{"formula": "Cr2AgScO8", "sg": "I-4m2", "xc": "PBEsol", "calculated energy band gap [eV]": 0.6}
{"formula": "BaMg2Si2", "sg": "I4/mmm", "case": "(100) surface, 6.9 Å film", "xc": "PBEsol", "calculated energy band gap [eV]": 0.0}
{"formula": "AlInN2", "sg": "P4/mmm", "xc": "PBEsol+D3(BJ)", "calculated energy band gap [eV]": 1.3, "expt.": "Al0.5In0.5N (alloy, wurtzite, P63mc): optical gap = 2.56 eV (film, sputtered on sapphire, degenerate n-type 10^20-10^21 cm-3, Burstein-Moss shifted)"}
{"formula": "PdVS2", "sg": "P-6m2", "xc": "TM", "calculated energy band gap [eV]": 0.0}
{"formula": "(110)-oriented ZnAuPdMg surface", "sg": "F-43m", "case": "11.1 Å slab", "xc": "HSE06", "calculated energy band gap [eV]": 0.0}
{"formula": "(111)-oriented selenium surface", "sg": "Pm-3m", "case": "6.4 Å slab", "xc": "vdW-DF3-opt1", "calculated energy band gap [eV]": 0.0, "expt.": "bulk Se (hexagonal (grey, metallic), P3121): band gap = 1.79 eV (300 K)"}
{"formula": "(001)-oriented SnAu surface", "sg": "Pnma", "case": "11.1 Å slab", "xc": "HSEsol", "calculated energy band gap [eV]": 0.0, "expt.": "bulk SnAu (B8_1, P63/mmc): band gap = 0 eV (a metal, no gap)"}
{"formula": "(11-20)-oriented Cd3MgSe3Te surface", "sg": "P3m1", "case": "4.4 Å slab", "xc": "PBEsol", "calculated energy band gap [eV]": 2.3}
{"formula": "(100)-oriented In2AuNi2 surface", "sg": "P4/mbm", "case": "13.7 Å slab", "xc": "r2SCAN", "calculated energy band gap [eV]": 0.0}
{"formula": "(110)-oriented AlAg2Ti surface", "sg": "P4/mmm", "case": "6.3 Å slab", "xc": "r2SCAN+rVV10", "calculated energy band gap [eV]": 0.0}
{"formula": "Li3AlGa2O6", "sg": "Cm", "case": "(010) surface, 4.6 Å film", "xc": "GW (G0W0@r2SCAN)", "calculated energy band gap [eV]": 5.7}
{"formula": "(100)-oriented CuRhScSi2 surface", "sg": "I-4m2", "case": "7.7 Å slab", "xc": "HISS", "calculated energy band gap [eV]": 0.0}
{"formula": "InFe7N2", "sg": "Fm-3m", "xc": "HSE06", "calculated energy band gap [eV]": 0.0}
{"formula": "Cd2Cu9Ca", "sg": "P4/mbm", "xc": "HSE06", "calculated energy band gap [eV]": 0.0}
{"formula": "PdRb2Cl3I", "sg": "Amm2", "xc": "HSE06", "calculated energy band gap [eV]": 2.4}
{"formula": "TiKPSe5", "sg": "C2/m", "xc": "HSE06", "calculated energy band gap [eV]": 1.8}
{"formula": "(110)-oriented Zn3PtCa surface", "sg": "Cmcm", "case": "15.4 Å slab", "xc": "PBEsol", "calculated energy band gap [eV]": 0.0}
{"formula": "InZnSr4", "case": "(110) slab, ≈8 Å thick, In → Cd substitution at the outermost In sites", "xc": "HSE06", "calculated energy band gap [eV]": 0.0}
{"formula": "(111)-oriented Cu3Au-type SnPt3 surface", "case": "11.6 Å slab", "xc": "mTASK", "calculated energy band gap [eV]": 0.0}
{"formula": "(100)-oriented Ga4YMg2 surface", "sg": "C2/c", "case": "8.1 Å slab", "xc": "HSE06", "calculated energy band gap [eV]": 0.0}
{"formula": "Sc2SbSe", "sg": "R-3m", "case": "(10-10) surface, 10.2 Å film", "xc": "r2SCAN", "calculated energy band gap [eV]": 0.0}
{"formula": "(11-20)-oriented 2H-CuYO2 surface", "sg": "P63/mmc", "case": "5.3 Å slab", "xc": "HSE06", "calculated energy band gap [eV]": 3.1, "expt.": "bulk CuYO2 (phase not stated): optical gap = 3.5 eV"}
{"formula": "(100)-oriented lanthanum vanadate surface", "sg": "P4/nbm", "case": "11.5 Å slab", "xc": "HISS", "calculated energy band gap [eV]": 5.1, "expt.": "bulk LaVO4 (monoclinic monazite, P21/c): band gap = 3.4 eV (powder, 300 K, diffuse reflectance)"}
{"formula": "(10-10)-oriented Pd2ZrLaSb2 surface", "sg": "P-3m1", "case": "7.9 Å slab", "xc": "r2SCAN", "calculated energy band gap [eV]": 0.0}